r2SCAN+rVV10 predicts that MgCd$_{4}$O$_{5}$ in I$\bar{4}$, no. 82 has a lattice thermal conductivity along a at 300 K by the Boltzmann equation in r2SCAN of 7.06 W/(m K), a lattice thermal conductivity along b at 300 K by the Boltzmann equation in r2SCAN of 7.06 W/(m K), a lattice thermal conductivity along c at 300 K by the Boltzmann equation in r2SCAN of 5.53 W/(m K), a free path beyond which half of the heat is carried at 300 K by the Boltzmann equation in r2SCAN of 67.6 nm, a mean lattice thermal conductivity with one isotope of each element at 300 K by the Boltzmann equation in r2SCAN of 6.66 W/(m K) and a share of the heat-carrying phonons' scattering that is by four-phonon collisions at 300 K by the Boltzmann equation in r2SCAN of 14.0 %.
DFT-r2SCAN predicts that the (211) surface of CaBeTe$_{2}$ in I$\bar{4}$2d, no. 122 (remark: perhaps lowered by a distortion) has a surface energy of 0.34 J/m2.
r2SCAN+U gives monoclinic lithium metavanadate a density of 3.03 g/cm³ and an energy above competing phases of -2 meV/atom. In the lab, it shows a density of 3.005 g/cm³ (single crystal, Archimedes).
DFT-r2SCAN gives the (001) surface of Ge$_{2}$Te$_{3}$ in C2/m, no. 12 an ionization energy of 5.54 eV.
DFT-r2SCAN predicts that K$_{2}$Ca$_{2}$Si$_{2}$O$_{7}$ in C2/m, no. 12 has a net moment of 0.00 μB/atom.
DFT-PBEsol predicts that Hf$_{3}$C$_{2}$N in Immm, no. 71 has an energy of formation of -1.35 eV/atom.
DFT-r2SCAN gives Sr$_{2}$CuIrO$_{6}$ in I4/m, no. 87 a computed least direct gap of 0.66 eV and a computed band gap with spin-orbit coupling of 0.54 eV.
DFT-r2SCAN predicts that the (121) surface of DyV$_{2}$Fe$_{10}$ in Immm, no. 71 has a surface energy of 2.22 J/m2.
r2SCAN+rVV10 gives ZnBe2Se3 in Cmc21 a bulk modulus of 76 GPa.
r2SCAN+U predicts that CuMg$_{2}$V$_{2}$O$_{8}$ in P2$_{1}$/c, no. 14 has a volume of 11.1 Å³/atom.
DFT-r2SCAN predicts that CaZr2Pd9 in P4/mmm has a net moment of 0.00 μB/atom.
r2SCAN+rVV10 predicts that SrP$_{3}$ in C2/m, no. 12 has a net moment of 0.00 μB/atom.
HSE06+D3 gives InAsSe3 in Cmc21 a computed least direct gap of 1.67 eV, a density of 6.08 g/cm³ and an energy above competing phases of -12 meV/atom.
DFT-r2SCAN gives the (100) surface of α-manganese(II) selenide a surface energy of 0.36 J/m2.
G0W0 with the Bethe-Salpeter equation (from r2SCAN) gives trirutile magnesium ditantalate a computed optical gap by G0W0 and the Bethe-Salpeter equation of 4.30 eV, an energy of the lowest direct exciton by G0W0 and the Bethe-Salpeter equation of 4.35 eV and a computed binding energy of the exciton that the optical gap counts of 0.55 eV. In the lab, it shows a band gap of 4.28 eV (absorption edge in optical transmission).
DFT-r2SCAN predicts that CaYZn$_{10}$ in Pmmm, no. 47 has a share of the positive part of the expansion at 300 K that modes with a negative Grüneisen parameter cancel, by r2SCAN of 0.00 %, a mean linear thermal expansion at 300 K in the full quasi-harmonic approximation by r2SCAN of 20.8 10⁻⁶/K and a product of Young's modulus and the square of r2SCAN's mean linear expansion at 300 K of 45.8 J/(m³ K²).
DFT-HSE06 gives TiGeO$_{4}$ in Cmmm, no. 65 a computed band gap of 2.91 eV.
DFT-r2SCAN gives the (211) surface of Cu$_{8}$In in I4/mmm, no. 139 a surface energy of 1.43 J/m2.
DFT-r2SCAN gives Zr$_{5}$In$_{4}$Al in P4/m, no. 83 a shear modulus of 56 GPa and a Young's modulus of 142 GPa.
DFT-r2SCAN predicts that the (001) surface of Y$_{5}$BS$_{4}$ in C2/m, no. 12 has a surface energy of 1.14 J/m2.
DFT-r2SCAN predicts that CdAl$_{4}$As$_{4}$S in Imm2, no. 44 (temperature: 300) has a lattice thermal conductivity in its best direction at 300 K by the Boltzmann equation in r2SCAN of 19.99 W/(m K), a mean lattice thermal conductivity with one isotope of each element at 300 K by the Boltzmann equation in r2SCAN of 14.78 W/(m K), a share of the heat-carrying phonons' scattering that is by four-phonon collisions at 300 K by the Boltzmann equation in r2SCAN of 12.1 %, a free path beyond which half of the heat is carried at 300 K by the Boltzmann equation in r2SCAN of 184.2 nm, a lattice thermal conductivity along a at 300 K by the Boltzmann equation in r2SCAN of 19.99 W/(m K) and a lattice thermal conductivity along b at 300 K by the Boltzmann equation in r2SCAN of 9.88 W/(m K).
r2SCAN with the gap of HSE06, with independent particles gives Be$_{2}$(BO$_{3}$)F in R$\bar{3}$c, no. 167 a highest principal refractive index at 1310 nm of 1.50.
Meep, on r2SCAN with the gap of HSE06 gives Bi2Al4O9 in Pbam a wire-grid extinction ratio at 248 nm of 1.8 dB and a wire-grid transmittance at 248 nm of 94 %.
DFT-HSE06 predicts that chalcopyrite BeSnAs2 in I-42d has a least vertical distance from the electrons' band to the next, near its edge, in HSE06, up to 5 eV of 0.12 eV.